Calculated properties

formula & symmetry & system & measured & functional & remark & result \\
\hline
calcium copper phosphide CaCu$_{4}$P$_{2}$ & P4$_{2}$/mnm & (001) surface plane, 5.6 Å thin film & - & BLYP & doubtful: it includes the strain energy of another functional's geometry & surface energy 0.88 J/m2 \\
Tl2TeS3 & Pnma & - & a = 8.155, b = 13.526, c = 5.965 Å (293 K, diffraction, on the paper's own axes) & PBEsol & - & lattice constant a 7.800 Å; lattice constant b 13.41 Å; lattice constant c 5.959 Å \\
SrInN & - & (100) film, about 10 Å thick (on the ordered crystal's own axes), with Li for the outermost In & - & PBEsol & - & work function 2.43 eV \\
intermetallic NbV$_{5}$(10-10) surface & P-3m1 & 3.7 Å thin film & - & SOGGA & - & work function 4.20 eV \\